Simulation summary

At the r2SCAN level, monoclinic Sr2(O2)F2 [C2/m, #12] shows a high-frequency dielectric constant ε_∞ (r2SCAN) of 2.53.
According to r2SCAN, trigonal Ba5Ta4O15 [P-3m1, #164] has a high-frequency dielectric constant ε_∞ (r2SCAN) of 4.39.
At the r2SCAN level, orthorhombic RbNaPbO3 [Cmcm, #63] shows a high-frequency dielectric constant ε_∞ (r2SCAN) of 3.50.
At the r2SCAN level, petedunnite (CaZnSi2O6) [C2/c] shows a high-frequency dielectric constant ε_∞ (r2SCAN) of 3.06.
According to r2SCAN, Bi12GeO20 [I23] has a high-frequency dielectric constant ε_∞ (r2SCAN) of 5.67.
At the r2SCAN level, Sr2ZnMoO6 [P21/c] shows a high-frequency dielectric constant ε_∞ (r2SCAN) of 4.83.
According to r2SCAN, chalcopyrite ZnSiAs2 has a high-frequency dielectric constant ε_∞ (r2SCAN) of 10.92. When it is measured, the electronic permittivity is 10.475 (along c).
According to r2SCAN, trigonal KScSiO4 [P31c, #159] has a high-frequency dielectric constant ε_∞ (r2SCAN) of 2.59.
At the r2SCAN level, ZnAlAsS [R3m] shows a high-frequency dielectric constant ε_∞ (r2SCAN) of 6.76.
According to r2SCAN, triclinic Rb2PbO2 [P-1, #2] has a high-frequency dielectric constant ε_∞ (r2SCAN) of 3.56.
At the r2SCAN level, LuSnSbO6 [P312] shows a high-frequency dielectric constant ε_∞ (r2SCAN) of 4.40.
At the r2SCAN level, tetragonal Si2H2S3 [P-42_1c, #114] shows a high-frequency dielectric constant ε_∞ (r2SCAN) of 3.84.
At the r2SCAN level, trigonal SrCd2As2 [P-3m1, #164] shows a high-frequency dielectric constant ε_∞ (r2SCAN) of 11.26.
At the r2SCAN level, triclinic MgSiO3 [P-1, #2] shows a high-frequency dielectric constant ε_∞ (r2SCAN) of 2.77. In the lab, MgSiO3 (Pbca) shows an electronic permittivity of 2.69 (along b, 60 K, polarised infrared reflectance).
At the r2SCAN level, tetragonal SrTe2 [I4/mcm, #140] shows a high-frequency dielectric constant ε_∞ (r2SCAN) of 8.21.
At the r2SCAN level, Al2CS [I-42d] shows a high-frequency dielectric constant ε_∞ (r2SCAN) of 6.02.
According to r2SCAN, CuPN2 [I-42d] has a high-frequency dielectric constant ε_∞ (r2SCAN) of 6.07.
According to r2SCAN, tetragonal CaGa2SnN4 [I-42m, #121] has a high-frequency dielectric constant ε_∞ (r2SCAN) of 6.19.
At the r2SCAN level, tetragonal AgAl3As2Se2 [P-4m2, #115] shows a high-frequency dielectric constant ε_∞ (r2SCAN) of 7.05.
According to r2SCAN, orthorhombic Ag2GeO3 [P2_12_12_1, #19] has a high-frequency dielectric constant ε_∞ (r2SCAN) of 5.49.
According to r2SCAN, triclinic KCdGeAs2 [P-1, #2] has a high-frequency dielectric constant ε_∞ (r2SCAN) of 9.01.
According to r2SCAN, SO2 [Aea2] has a high-frequency dielectric constant ε_∞ (r2SCAN) of 2.41.
According to r2SCAN, cubic LaGaO3 [Pm-3m, #221] has a high-frequency dielectric constant ε_∞ (r2SCAN) of 4.77.
At the r2SCAN level, huanzalaite (MgWO4) shows a high-frequency dielectric constant ε_∞ (r2SCAN) of 4.10.